{"formula": "gallium(III) phosphide (GaP)", "sg": "R-3m", "case": "(0001) surface, slab thickness = 12.9 Å", "experiment": "GaP (zinc-blende, F-43m): surface energy 1.9 J/m² ((110) face)", "xc": "PET-OMAD-S (machine-learned potential)", "surface energy per unit area [J/m^2]": 1.20}
{"formula": "LaGe2TaO8", "sg": "I-4m2", "xc": "PBE", "remark": "doubtful", "hole effective mass mh* harmonically averaged over directions [m₀]": 0.883}
{"formula": "K12C2TeSe", "sg": "P2/m", "xc": "r²SCAN", "remark": "doubtful: it includes the strain energy of another functional's geometry", "formation energy from the elements [eV per atom]": 0.17}
{"formula": "MoWSi4", "case": "(100) slab, film thickness ca. 8 Å, Miller indices {001} in the underlying tetragonal lattice, Ge substitution at the outermost Si positions", "xc": "optB86b-vdW", "D(E) averaged from about 0.2 eV below to about 0.2 eV above EF [states/eV per atom]": 0.573}
{"formula": "potassium hexafluorotitanate(IV) (K2TiF6)", "sg": "P-3m1", "experiment": "volume 14.63 Å³/atom (diffraction)", "xc": "PBE", "atomic volume [Å3/atom]": 15.5}
{"formula": "(11-20) HgCdSSe surface", "sg": "R3m", "case": "slab thickness = 6.5 Å", "xc": "PBE+D3", "remark": "doubtful: it includes the strain energy of another functional's geometry", "surface energy per unit area [J/m^2]": 0.52}
{"formula": "carbon (C)", "sg": "R-3m", "case": "neutral lattice vacancy (site 1 of 2), supercell of 36 atoms", "xc": "rev-vdW-DF2", "remark": "doubtful: the moment doesn't fit the electron count, so bands are partly filled on this k-mesh", "M_tot per cell [μ_B]": 1.509, "largest single-site spin moment (m_max) [μ_B]": 0.230}
{"formula": "(010) B3AlP2As2 surface", "sg": "Cm", "case": "slab thickness = 3.4 Å", "xc": "LDA", "theoretical min. direct gap [eV]": 1.345}
{"formula": "Ni2GeSi", "sg": "Pmc21", "xc": "SevenNet-0 (machine-learned potential)", "frequency of the lowest Γ-point optical mode (negative values denote imaginary frequencies) [1/cm]": 89.59}
{"formula": "(10-10) wurtzite cadmium(II) oxide surface", "case": "slab thickness = 9.4 Å", "experiment": "CdO (Fm-3m): mean surface energy 0.5 J/m² (rough surface enthalpy from heat of dissolution of powder, heat of solution calorimetry)", "xc": "MACE-MPA-0+D3(BJ) (machine-learned potential)", "surface energy per unit area [J/m^2]": 0.91}
{"formula": "NiFe", "sg": "P4/nmm", "experiment": "Fe0.5Ni0.5 (alloy, Fm-3m): saturation moment per atom 1.56 μB (single crystal, 300 K, disordered, volume magnetization)", "xc": "PBE", "net spin moment [μB/atom]": 1.54}
{"formula": "2H-MoTe2", "sg": "P63/mmc", "case": "under -2% of biaxial strain in the (0001) plane", "experiment": "unstrained MoTe2 (2H, P63/mmc): band gap 1.0 eV (bulk, indirect)", "xc": "HSE06", "remark": "doubtful: the step to a band edge, which was taken from another method's bands, may not hold here", "theoretical widest band gap in the vicinity of the Fermi level [eV]": 1.143, "theoretical energy of the lowest unoccupied state relative to the highest occupied state [eV]": 1.143}
{"formula": "L12 Au3Pd", "sg": "Pm-3m", "xc": "PBE", "a-axis lattice constant [Å]": 4.101}
{"formula": "Ge3SiO8", "sg": "P2/m", "case": "N incorporated on the O sublattice (site 3 of 4), x_N = 6.25%", "xc": "PBEsol", "M_tot per cell [μ_B]": 0.998, "largest single-site spin moment (m_max) [μ_B]": 0.538}
{"formula": "hcp Pb", "sg": "P63/mmc", "case": "(0001) surface, 14.6 Å film", "experiment": "Pb (phase not stated): work function 4.25 eV (polycrystal or average over low-index faces)", "xc": "LDA", "work function [eV]": 3.99}
{"formula": "red mercury(II) iodide", "experiment": "HgI2 (phase not stated): electron mass 0.39 m_e (along c, polaron mass, at 5 K or lower, cyclotron resonance)", "xc": "r²SCAN+D3(BJ)", "electron effective mass m* [m₀]": 0.21}